CaCdAsI (#25), +1% uniaxial strain parallel to [001]
functional: PBE+D4
theoretical energy band gap: 1.08 eV

Ge5SiN8 (I-4), +2% biaxial strain in the (001) plane
functional: DFT (PBEsol)
elastic strain energy: 7.270 meV/atom
direction-averaged in-plane stress σip (positive for tension): 5.364 GPa

layered perovskite Sr2MoO4
functional: DFT (PBE)
V/N: 14.5 Å³ per atom

2H-WSSe
functional: PBE+D3(BJ)
remark: without LO-TO splitting
highest-frequency Γ mode without LO–TO splitting: 416 cm-1
experimental value: WSSe (Janus 2H-type monolayer, P3m1): highest zone-centre phonon = 420 cm⁻¹ (monolayer, 298 K, Raman)

scandium tantalate (#7), (010) plane strained biaxially by -2%
functional: r2SCAN meta-GGA
longest Sc bond length in the first coordination shell: 2.214 Å
relative change in the (010) interplanar spacing: 1.390 %

NiPt3Si4 (#6), +2.4% equibiaxial strain in (001), other strain components zero
functional: MACE-MPA-0 (machine-learned potential)
elastic strain energy: 18.56 meV/atom
direction-averaged in-plane stress σip (positive for tension): 7.975 GPa

MgSn2TeO6 (Fm-3m)
functional: SevenNet-l3i5 (machine-learned potential)
lowest zone-centre optic mode frequency (negative when imaginary): -182.4 cm-1

selenium tetrafluoride (#19)
functional: DFT-LDA
theoretical lowest direct band-gap energy E_dir: 4.061 eV

wurtzite indium(III) antimonide
functional: PET-OMAD-S (machine-learned potential)
remark: without LO-TO splitting
highest-frequency Γ mode without LO–TO splitting: 174 cm-1
experimental value: InSb (zincblende, F-43m): highest zone-centre phonon = 179.6 cm⁻¹ (300 K, polarized micro-Raman)

Ta3W3C5 (#8)
functional: SCAN
near-Fermi-level density of states (DOS, window half-width ≈ 0.4 eV): 0.360 states/eV per atom

Pb2Hf2P3Cl3 (P-6m2)
functional: DFT (PBE)
formation enthalpy: -0.60 eV per atom

L12 AlFe3 (#221)
functional: DFT (PBE)
remark: without LO-TO splitting
highest-frequency Γ mode without LO–TO splitting: 352 cm-1

nickel(II) oxide, 2D form, lattice fixed to that of SnO
functional: RPBE
remark: doubtful
near-Fermi-level density of states (DOS, window half-width ≈ 0.4 eV): 0.963 states/eV per atom
spin polarisation in the vicinity of the Fermi level: -65.07 %
frequency of the highest optical mode at Γ in the computed cell: 470.7 cm-1
highest spin magnetic moment among all atomic sites: 1.086 μB

YScN2 (#123)
functional: DFT (PBE)
Hill-averaged shear modulus GH: 133.3 GPa
E_Hill: 319.0 GPa
elastic stiffness constant C11: 353.2 GPa
elastic stiffness constant C12: 78.28 GPa
elastic stiffness constant C13: 91.05 GPa
elastic stiffness constant C33: 349.6 GPa

CuAu-ordered GaAlAs2 (P-4m2)
functional: GW (G₀W₀@PBE)
theoretical energy band gap: 1.86 eV

orthorhombic tridymite (silicon dioxide) (#20), +2% uniaxial deformation along [010], cell otherwise fixed
functional: non-SCC DFTB (tight binding)
elastic strain energy: 1.627 meV/atom
uniaxial tensile stress (negative in compression): 1.900 GPa